Computed values

With r2SCAN, we obtain for ilmenite-type KSbO$_{3}$ (+6.75% shear deformation between [0001] and [11$\bar{2}$0]) a calculated energy gap of 3.56 eV. With HSEsol, we obtain for Pb$_{3}$ZrSn$_{2}$O$_{9}$ in Pmm2 a calculated energy gap of 3.09 eV. With RPBE, we obtain for CoAl$_{4}$ in Ccce a calculated energy gap of 0.00 eV. Calculations on PdAuAg$_{6}$ in P4/mmm with WC yield a calculated energy gap of 0.00 eV. Calculations on NaBiS2 in Fdd2 with PBEsol yield a calculated energy gap of 1.14 eV. Experimentally, NaBiS2 (alloy, Fm-3m) has a band gap of 1.4 eV (nanostructure, optical absorption). With PBE, we obtain for NaYPd10 in P6/mmm (-0.8% uniaxial strain along [0001]) a calculated energy gap of 0.00 eV. Calculations on Sc$_{2}$PbS$_{4}$ in Pnma (under biaxial strain of -1.2% in the (001) plane) with PBE0 yield a calculated energy gap of 3.16 eV. Calculations on ferroelectric LiNbO$_{3}$ in R3c with PBEsol yield a calculated energy gap of 3.50 eV. When it is measured, the optical gap is 3.8 eV (single crystal, approximate, absorption edge at 330 nm). Calculations on Si2N2O in Cmc21 with PBE0@PBE yield a calculated energy gap of 7.36 eV. Calculations on Cd$_{3}$SeTe$_{2}$ in P$\bar{6}$m2 with r2SCAN yield a calculated energy gap of 0.00 eV. Calculations on an ultrathin sheet of ordered GeSe$_{0.5}$Te$_{0.5}$ (under an in-plane biaxial strain of +1%) with HSE06@PBE yield a calculated energy gap of 1.04 eV. With SCAN, we obtain for ordered Mg$_{0.4}$Zn$_{0.6}$O in Cm (under biaxial strain of -1.5% in the (001) plane, other dimensions fixed) a calculated energy gap of 2.09 eV. When Mg0.4Zn0.6O (alloy, wurtzite, P63mc) is measured, the optical gap is 4.35 eV (film, 298 K, direct-gap plot, excitonic edge, barrier layer, optical transmittance).